Simulation summary

GGA-PBEsol run on B4Rh4RuSr2 [Fmmm] finished: net spin moment = 0.00 μB/atom
r2SCAN+rVV10 run on LiNaTe [P4/nmm] finished: volume per atom = 24.6 Å³ per atom; vs expt.: LiNaTe (Pnma): volume 25.07 Å³/atom (diffraction)
GGA-PBEsol run on SrPd2Ga2 [I4/mmm], wavelength: 633, thickness: 10 finished: minimum plasma energy over polarizations = 5.46 eV, ratio of the second-largest to the largest principal plasma energy = 1, reflectivity at 633 nm = 74 %, plasmonic quality factor −ε_1/ε_2 at 633 nm = 1.42, CIELAB L* = 84, CIE a* = 2
GGA-PBEsol run on BeCu3LaSi [P-6m2] finished: net spin moment = 0.00 μB/atom
r2SCAN+rVV10 run on Nb4NiP [I422] finished: density = 8.24 g/cm^3, E_coh = 6.53 eV atom⁻¹, DOS(E_F) = 0.608 per eV per atom
r2SCAN+rVV10 run on CaS2Sb2Se2 [R-3m] finished: electron effective mass = 0.25 m₀
PBEsol with the coupling to phonons run on Ca3Pd4In4 [I-43m] finished: electronic specific heat coefficient γ = 10.71 mJ/(mol K²)
HSE06, on the structure from r2SCAN run on γ-O2Te finished: ion-clamped dielectric constant from the HSE06 hybrid functional = 4.33; vs expt.: O2Te (alpha, tetragonal paratellurite, P41212): electronic permittivity 5.38 (single crystal, along c, 300 K, FT-IR reflectance)
r²SCAN run on LiPSr [P63/mmc] finished: zero-frequency permittivity ε(0) used in polaron modelling = 19.7
r2SCAN+rVV10 run on Br2InRb [P4/mmm] finished: volume per atom = 37.4 Å³ per atom
GGA-PBE run on Y2PdAu [Fm-3m] finished: volume per atom = 22.6 Å³ per atom
r²SCAN run on Ag2O2Pd [Immm] finished: volume per atom = 13.7 Å³ per atom; vs expt.: volume 13.56 Å³/atom (diffraction)
r²SCAN run on RbAc2CuTeSe3 [Cmcm] finished: density = 5.93 g/cm^3, E_compound − E_competing phases = 44 meV per atom, E_coh = 4.42 eV atom⁻¹
r²SCAN run on orthorhombic SiSr2 [Pnma] finished: net spin moment = 0.00 μB/atom
r²SCAN run on Ir3Sc2YZr4 [P4/mbm] finished: density = 8.57 g/cm^3, E_compound − E_competing phases = 125 meV per atom, E_coh = 6.26 eV atom⁻¹, DOS(E_F) = 0.97 per eV per atom
r2SCAN+rVV10, for the best-conducting or the mean polarisation run on Nb6MoPd [R-3m] finished: energy ħω_pl of the lowest plasma resonance (highest-conductivity or mean polarisation) = 10.82 eV
LDA run on B2MoRe [Amm2] finished: TDDFT absorption depth at 30.4 nm = 15.3 nm, TDDFT absorption depth at 58.4 nm = 5.2 nm, TDDFT reflectance at 30.4 nm = 1.01 %, TDDFT reflectance at 58.4 nm = 37.4 %
r2SCAN+rVV10 run on Cl10NRb3Ta2 [I4/mmm] finished: Brillouin figure (n⁷p²/ρv)_max = 422.9 10⁻⁹ m² s/kg, pressure derivative of the average refractive index (dn/dP) = 38.60 10⁻³ per GPa, max. stress optical coefficient (SOC) = 27.7 per TPa, maximum acousto-optic figure of merit M_2 for longitudinal waves = 57.32 10⁻¹⁵ s³/kg
r2SCAN+rVV10 run on GaInS2 [Cm] finished: volume per atom = 22.2 Å³ per atom
r²SCAN run on O4PtRu [Cmmm] finished: density = 9.30 g/cm^3, E_compound − E_competing phases = 7 meV per atom, E_coh = 4.81 eV atom⁻¹, DOS(E_F) = 0.06 per eV per atom
r²SCAN run on Ge3Hg3O17Si5 [P1] finished: volume per atom = 19.1 Å³ per atom
r2SCAN+rVV10 run on Li2RhIr [Pnma] finished: density = 9.84 g/cm^3, E_compound − E_competing phases = 36 meV per atom, E_coh = 4.33 eV atom⁻¹, DOS(E_F) = 0.60 per eV per atom
GGA-PBEsol run on GaMg2ScY2 [P4/mmm] finished: E_f = -0.27 eV atom⁻¹
anisotropic Eliashberg theory in PBEsol run on Cd4Ir [Im-3m] finished: critical temperature within the anisotropic Migdal–Eliashberg formalism = 0.7 K